## hafnium zirconium niobium antimonide (HfZrNbSb) (I4/mmm, #139), in the ZrTiNbSb lattice
r²SCAN results
calculated band gap Eg: 0.00 eV

## U-Rh-Al compound URhAl (P-62m, #189), +1.5% strain applied along the [0001] axis
GGA-PBEsol results
calculated band gap Eg: 0.00 eV
expt.: unstrained URhAl (P-62m): band gap = 0 eV (a metal, no gap)

## W6Cu7 (R-3m), +3% uniaxial strain along [1-100], other dimensions held
GGA-PBEsol results
calculated band gap Eg: 0.00 eV

## Sc-Rh-Au compound Sc5RhAu4 (P4/mmm, #123)
LAK results
calculated band gap Eg: 0.00 eV

## tungsten oxytetrafluoride (C2/c, #15), in the ReOF4 lattice
rVV10 results
calculated band gap Eg: 4.24 eV

## antifluorite Mg2Ge (Fm-3m)
LDA results
remark: doubtful: the gap is so narrow that the bands may be crossed or inverted
calculated band gap Eg: 0.14 eV
expt.: band gap = 0.54 eV (antifluorite, 298 K)

## tungsten sulfide (W2S3) (P21/m, #11), +1% (001) biaxial strain
HSE06 results
calculated band gap Eg: 0.00 eV

## BiGeSbSe4, two-dimensional crystal
sX-LDA results
calculated band gap Eg: 0.15 eV

## PbSi5Ge6 (P3m1), at 1 GPa
HSE06 results
calculated band gap Eg: 0.00 eV

## Ti-Co-Al compound TiCo2Al2 (R3m, #160), -2% strain applied along the [0001] axis
PBEsol+DMFT results
calculated band gap Eg: 0.00 eV

## Ti3Pd5 (P4/mmm), at 5 GPa
HSE06 results
calculated band gap Eg: 0.00 eV

## Bi4Ti3O12 (I4/mmm), at 2.5 GPa
r2SCAN0 results
calculated band gap Eg: 4.11 eV
expt.: Bi4Ti3O12 (phase not stated) at ambient pressure: band gap = 3.1 eV

## C4H7BrAtNS2 (Cc, #9)
HSE06 results
calculated band gap Eg: 3.46 eV

## La-Co-Ga compound La2CoGa8 (P4/mmm, #123)
optB88-vdW results
calculated band gap Eg: 0.00 eV

## C8H6N2O2S4 (P-1, #2), at 1 gigapascals
r2SCAN-L results
calculated band gap Eg: 1.20 eV

## Ag2HgSSnTe3 (Cm, #8), -0.8% (010) biaxial strain
HSE06 results
calculated band gap Eg: 0.44 eV

## AsTe2 (C2/m, #12)
HSE06+D3(BJ) results
remark: doubtful: the k-points may have missed a band edge, or a crossing of bands
calculated band gap Eg: 0.48 eV

## scandium manganese chloride (ScMnCl5) (C2/c, #15), 90° spiral magnetic order
HSE06 results
calculated band gap Eg: 4.50 eV

## AsGa3In2P4 (Cm, #8), at 2 gigapascals
HSE06 results
calculated band gap Eg: 1.87 eV

## gallium indium nitride (GaIn2N3) (Imm2, #44)
WC results
calculated band gap Eg: 0.00 eV

## ClCsI5Nb (P1, #1), in the RbNbI5Cl lattice
GW (G0W0@r2SCAN) results
calculated band gap Eg: 1.62 eV

## ilmenite-type calcium stannate, shear strain of +2.25% between the [0001] and [1-100] directions
HSE06 results
calculated band gap Eg: 4.81 eV
expt.: unstrained CaSnO3 (R-3): band gap = 4.4 eV (powder, optical absorption)

## Cs2InF5 (P4/mmm)
vdW-DF2 results
calculated band gap Eg: 4.58 eV

## Mo-Al compound Mo3Al2 (P4/mbm, #127)
HSE06 results
calculated band gap Eg: 0.00 eV